Calculated properties

We ran DFT-r2SCAN on In4Ga2As3Sb3 (P3m1) (-1% uniaxial strain along [1-100]) and found that its lattice parameter a is 4.354 angstrom, its cell parameter along the c axis is 21.61 angstrom, its D_calc is 5.528 g/cm3, its average distance from each atom to its closest neighbor is 2.636 angstrom, its smallest first-neighbour distance of arsenic is 2.470 angstrom and its distance from arsenic to the furthest atom in its first coordination sphere is 2.671 angstrom.
When InAl4P4Sb (No. 160) (uniaxial strain ε = +1.5% along [11-20]) is calculated with DFT-r2SCAN, the lattice parameter a is 4.029 angstrom, the cell parameter along the c axis is 49.30 angstrom, the D_calc is 3.334 g/cm3, the average distance from each atom to its closest neighbor is 2.403 angstrom, the smallest first-neighbour distance of phosphorus is 2.356 angstrom and the distance from phosphorus to the furthest atom in its first coordination sphere is 2.519 angstrom.
When BaMg2AgZn (No. 107) is calculated with DFT-r2SCAN, the lattice parameter a is 4.598 angstrom, the cell parameter along the c axis is 12.44 angstrom, the D_calc is 4.535 g/cm3 and the average distance from each atom to its closest neighbor is 2.968 angstrom.
When SbNTe (No. 14) is calculated with rVV10, the lattice parameter a is 8.753 angstrom, the unit-cell parameter b is 4.795 angstrom, the cell parameter along the c axis is 9.951 angstrom, the D_calc is 4.232 g/cm3, the average distance from each atom to its closest neighbor is 2.239 angstrom and the ∠(a, c) of the conventional cell is 98.19 °.
We ran DFT-r2SCAN on CsYHgF6 (No. 149) (uniaxial strain ε = -1% along [0001]) and found that its lattice parameter a is 6.155 angstrom, its cell parameter along the c axis is 6.119 angstrom, its D_calc is 4.437 g/cm3, its average distance from each atom to its closest neighbor is 2.291 angstrom, its smallest first-neighbour distance of mercury is 2.317 angstrom and its distance from mercury to the furthest atom in its first coordination sphere is 2.317 angstrom.
We ran DFT-r2SCAN on GeSi2 (No. 164) ((0001) biaxial strain, ε = -0.5%) and found that its lattice parameter a is 3.876 angstrom, its cell parameter along the c axis is 9.552 angstrom, its D_calc is 3.442 g/cm3, its average distance from each atom to its closest neighbor is 2.363 angstrom, its smallest first-neighbour distance of silicon is 2.342 angstrom and its distance from silicon to the furthest atom in its first coordination sphere is 2.404 angstrom.
We ran DFT-PBEsol on CdTe (No. 5) and found that its lattice parameter a is 7.834 angstrom, its unit-cell parameter b is 4.526 angstrom, its cell parameter along the c axis is 10.26 angstrom, its D_calc is 6.574 g/cm3, its average distance from each atom to its closest neighbor is 2.833 angstrom and its average distance d_avg from Te to the 4 nearest atoms is 2.836 angstrom. In the lab, CdTe (phase not stated) shows a density of 5.87 g/cm³ (4 K).
We ran DFT-r2SCAN on SnGe (No. 44) and found that its lattice parameter a is 4.323 angstrom, its unit-cell parameter b is 14.22 angstrom, its cell parameter along the c axis is 7.496 angstrom, its D_calc is 5.518 g/cm3 and its average distance from each atom to its closest neighbor is 2.571 angstrom.
When SrAlInSnO6 (No. 146) ((11-20) biaxial strain, ε = +1%) is calculated with DFT-r2SCAN, the lattice parameter a is 5.345 angstrom, the cell parameter along the c axis is 17.89 angstrom, the D_calc is 5.035 g/cm3, the average distance from each atom to its closest neighbor is 2.039 angstrom, the smallest first-neighbour distance of indium is 2.102 angstrom and the distance from indium to the furthest atom in its first coordination sphere is 2.278 angstrom.
We ran DFT-r2SCAN on CdPbF6 (No. 148) (remark: doubtful) and found that its lattice parameter a is 5.311 angstrom and its cell parameter along the c axis is 15.33 angstrom.
We ran DFT-PBEsol on NdOs2Al2B (No. 123) and found that its lattice parameter a is 4.187 angstrom, its D_calc is 10.11 g/cm3 and its average distance from each atom to its closest neighbor is 2.356 angstrom.
When NbMoN (No. 129) ((001) biaxial strain, ε = +2%) is calculated with DFT-r2SCAN, the lattice parameter a is 3.153 angstrom, the cell parameter along the c axis is 7.710 angstrom, the D_calc is 8.792 g/cm3, the average distance from each atom to its closest neighbor is 2.170 angstrom, the smallest first-neighbour distance of nitrogen is 2.132 angstrom and the distance from nitrogen to the furthest atom in its first coordination sphere is 2.252 angstrom. As measured, unstrained NbMoN (P4/nmm) has a = 3.095, c = 7.799 Å.
When Hf4GeC2S (No. 187) is calculated with DFT-r2SCAN, the lattice parameter a is 3.337 angstrom, the cell parameter along the c axis is 12.74 angstrom, the D_calc is 11.39 g/cm3 and the average distance from each atom to its closest neighbor is 2.399 angstrom.
We ran DFT-PBEsol on Bi2O2Se (No. 139) and found that its lattice parameter a is 3.874 angstrom, its cell parameter along the c axis is 12.15 angstrom, its D_calc is 9.635 g/cm3, its average distance from each atom to its closest neighbor is 2.504 angstrom, its smallest first-neighbour distance of oxygen is 2.315 angstrom and its distance from oxygen to the furthest atom in its first coordination sphere is 2.315 angstrom. In experiments on it, a = 3.886, c = 12.207 Å (high-resolution X-ray diffraction).
We ran DFT-r2SCAN on KSrRhF6 (P312) and found that its lattice parameter a is 5.843 angstrom, its cell parameter along the c axis is 5.045 angstrom, its D_calc is 3.825 g/cm3, its average distance from each atom to its closest neighbor is 2.104 angstrom, its smallest first-neighbour distance of potassium is 2.508 angstrom and its distance from potassium to the furthest atom in its first coordination sphere is 2.508 angstrom.
When Bi3InS6 (No. 160) is calculated with r2SCAN+D3(BJ), the lattice parameter a is 3.957 angstrom, the cell parameter along the c axis is 55.61 angstrom, the D_calc is 6.170 g/cm3, the average distance from each atom to its closest neighbor is 2.716 angstrom, the smallest first-neighbour distance of bismuth is 2.705 angstrom and the distance from bismuth to the furthest atom in its first coordination sphere is 2.968 angstrom.